Q: What does DFT-r2SCAN give for HfC (P63mc) (-1.5% biaxial strain in the (0001) plane) (remark: without LO-TO splitting)?
A: The ω_max(Γ) is 688 1/cm.

Q: What does SevenNet-0 (machine-learned potential) give for CoCu (P-6m2) (remark: without LO-TO splitting)?
A: The ω_max(Γ) is 248 1/cm.

Task: estimate the DFT-PBE result for NbP (niobium monophosphide) (I41md) (-3% equibiaxial strain in (110)) (remark: without LO-TO splitting).
Answer: ω_max(Γ) 405 1/cm
Measurements on unstrained NbP (non-centrosymmetric body-centred tetragonal (NbAs type), I41md) find a highest zone-centre phonon of 389.2 cm⁻¹ (single crystal, 300 K, polarized micro-Raman).

Task: estimate the PET-OMat-S (machine-learned potential) result for InLi2PTe (P4/mmm) (remark: without LO-TO splitting).
Answer: ω_max(Γ) 432 1/cm

Task: estimate the MACE-MPA-0 (machine-learned potential) result for CoFePd2 (Fm-3m) (remark: without LO-TO splitting).
Answer: ω_max(Γ) 175 1/cm

Q: What does DFT-PBEsol give for β-tridymite SiO2 (P63/mmc) (+0.8% uniaxial strain along [0001]) (remark: without LO-TO splitting)?
A: The ω_max(Γ) is 1234 1/cm.
Measurements on unstrained SiO2 (P42/mnm) find a highest zone-centre phonon of 966.2 cm⁻¹ (Raman).

Q: What does SevenNet-0 (machine-learned potential) give for Cd3ZnSe2Te2 (P3m1) (-1.5% uniaxial strain along [0001]) (remark: without LO-TO splitting)?
A: The ω_max(Γ) is 195 1/cm.

Task: estimate the DFT-PBE result for BaCaO6Ti2 (Pmm2) (remark: without LO-TO splitting).
Answer: ω_max(Γ) 710 1/cm